## ordered Sn0.4Si0.6 (Cm), (001)-plane biaxial strain: +2%, cell clamped out of plane
GGA-PBEsol results
remark: without LO-TO splitting
highest-frequency Γ mode without LO–TO splitting: 444 cm^-1

## Ti3SiO8 (C2/m), +0.8% biaxial strain in the (001) plane
GGA-PBE results
largest Ti–ligand distance in the first coordination shell: 2.007 Å
ε_⊥ (normal to the (001) plane): -0.890 %

## ordered Al0.625In0.125Ga0.25Sb0.25As0.75 (Pm), +2% uniaxial deformation along [010], cell otherwise fixed
GGA-PBEsol results
effective mass of electrons: 0.06 m_0

## gallium nitride GaN, 2D sheet
GGA-PBEsol results
electron affinity: 3.40 eV

## CuGaPCl (I2_12_12_1), biaxially strained by +1% in the (100) plane
GGA-PBEsol results
energy relative to the unstrained structure: 0.281 meV/atom
mean biaxial stress (tension positive): 0.568 GPa

## manganese sulfide MnS (I-4m2), biaxially strained by -1.5% in the (001) plane
PET-OMat-S (machine-learned potential) results
average volume per atom: 22.4 Å³ per atom
measured: unstrained MnS (F-43m): volume 21.95 Å³/atom (diffraction)

## hafnium niobium oxide HfNb3O8 (Immm)
r²SCAN results
average DOS within approximately ±0.4 eV of the Fermi level: 0.532 states/eV per atom

## silver scandium fluoride AgScF4 (P4/mmm), under an applied pressure of 16 GPa
revTPSS results
computed band gap E_g: 2.16 eV

## titanium oxide TiO2 (Fm-3m), in the ZrO2 lattice
revPBE results
computed band gap E_g: 0.99 eV
measured: unstrained TiO2 (tetragonal): band gap 3.05 eV

## AlB2-type CaSi2
PBE+D3(BJ) results
remark: doubtful: the cell is unstable against strain in DFT
elastic stiffness coefficient c11: 77.52 GPa
elastic stiffness coefficient c12: 114.2 GPa
elastic stiffness coefficient c13: 31.35 GPa
elastic stiffness coefficient c33: 86.98 GPa
elastic stiffness coefficient c44: 47.24 GPa

## ordered W0.5Mo0.5O3 (P4/n), -2.25% uniaxial deformation along [100], cell otherwise fixed
PET-OMat-S (machine-learned potential) results
energy relative to the unstrained structure: 3.385 meV/atom
uniaxial tensile stress (negative in compression): -3.478 GPa

## scandium nitride ScN (P6_3/mmc), initial structure: NiAs type
r²SCANh results
computed minimum vertical band gap: 1.037 eV
measured: ScN (rock-salt, Fm-3m): smallest direct gap 2.1 eV

## 3R-TaS2 (R3m), under an applied pressure of 1 GPa
rev-vdW-DF2 results
average volume per atom: 18.9 Å³ per atom
measured: TaS2 (Fmm2) at ambient pressure: volume 35.06 Å³/atom (diffraction)

## Nb2WMoSe8 (Pmm2)
r²SCAN+D3(BJ) results
formation energy per atom: -0.82 eV per atom

## ordered VTa0.5Nb0.5O4 (C222)
SevenNet-0 (machine-learned potential) results
lowest zone-center optical phonon frequency (negative if imaginary): 65.51 cm^-1

## Nb2Mo4IrPt (Pm), +1.6% uniaxial strain along [010], other dimensions held
PET-OMAD-S (machine-learned potential) results
energy relative to the unstrained structure: 5.116 meV/atom
uniaxial tensile stress (negative in compression): 6.447 GPa